Simulation summary

monoclinic LaTbC4 in C2/m; PBEsol, at 300 K with vibrations; PBEsol volume at 300 K including vibrational effects: 15.17 Å³/atom
rhombohedral CaUO4 (calcium monouranate) in R-3m; HSE06; calculated band gap: 3.80 eV
LiAs3O4Cl2 in Pc; r2SCAN+rVV10; density: 3.80 g/cm³; energy relative to the most stable decomposition products: 28 meV/atom; cohesive energy per atom: 3.87 eV per atom
rhombohedral MgAl2Te4 in R-3m; r²SCAN; effective mass of electrons: 0.23 m_0
orthorhombic MgFeB2 in Pnma; a learned potential, at 300 K with vibrations, on a structure that the potential relaxed and DFT didn't; mean atomic volume at T = 300 K from a machine-learned force field with lattice vibrations: 9.86 Å³/atom
BaGa2Te4 in Cccm; r²SCAN; ε_∞: 7.56
monoclinic Ti2Ta2O in C2/m; r²SCAN; ΔE_f: -1.13 eV per atom
orthorhombic RaPt2O4 in Pnma; r²SCAN; calculated minimum direct energy gap: 1.68 eV
tetragonal LiPN2 in I-42d; r²SCAN; volume: 9.3 Å³/atom; vs expt.: volume 9.31 Å³/atom (diffraction)
tetragonal Ti2W in I4/mmm; BEEF-vdW; volume: 16.6 Å³/atom
orthorhombic Tl2CdSe2 in Ibam; r²SCAN; ε_∞: 9.35
hexagonal La2Cu2Cl in P-6m2; r²SCAN; magnetic moment: 0.00 μB/atom
cubic ZrIrSb in F-43m; r2SCAN+rVV10; effective mass of electrons: 0.44 m_0
rhombohedral Sr6GaGe in R-3; r²SCAN; magnetic moment: 0.00 μB/atom
tetragonal SrCaCu2Sb4 in P4mm; r2SCAN+rVV10; minimum principal-axis plasma energy ħω_p,min: 1.98 eV; solar absorption efficiency of a flat surface: 39 %; plasmonic figure of merit −ε′/ε″ at 633 nm: 0.58; power reflection coefficient at 633 nm: 61 %; luminous transmittance in daylight (10 nm film): 63 %; difference in reflectivity between polarization directions at a wavelength of 633 nm: 44 points
orthorhombic LaTaON2 (lanthanum tantalum oxynitride) in I2_12_12_1; r2SCAN, of the electrons alone, at long wavelengths; RI: 3.062; birefringence δ: 0.299
Ra2Pd2Cd in Immm; r²SCAN; ρ_ph(300 K) along the most conductive axis: 47.13 μΩ cm
tetragonal BaNH (barium imide) in I4mm; PBEsol; magnetic moment: 0.00 μB/atom
trigonal SrPb2Bi2 in P-3m1; HSE06 with spin-orbit coupling; HSE06 band gap including spin–orbit coupling: 0.00 eV; signed inversion gap at the HSE06 level (positive if normal, negative if inverted): -0.92 eV; topologically nontrivial band gap calculated with HSE06: 0.00 eV
Rb2PtH2I2 in Pmm2; r2SCAN+rVV10; magnetic moment: 0.00 μB/atom
orthorhombic Li2BeF4 (dilithium tetrafluoroberyllate) in Fddd; r2SCAN+rVV10; lowest optical phonon frequency: -156 cm⁻¹; wavenumber of the highest vibrational mode at the Brillouin zone center with TO–LO splitting: 974 cm⁻¹
cubic Mg3Ru2 in P4_132; r²SCAN; volume: 16.5 Å³/atom; vs expt.: volume 16.63 Å³/atom (diffraction)
cubic AgTaO3 (silver tantalate) in F-43m; r²SCAN; ε_∞: 5.47; lowest optical phonon frequency: 19 cm⁻¹; wavenumber of the highest vibrational mode at the Brillouin zone center with TO–LO splitting: 906 cm⁻¹; Ag vibrational wavenumber (in phase with its own images): 62 cm⁻¹
orthorhombic ScGe2 (scandium digermanide) in Cmcm; anisotropic Eliashberg theory in PBEsol; superconducting transition temperature from anisotropic Eliashberg theory: 0.6 K; vs expt.: superconducting temperature 1.3 K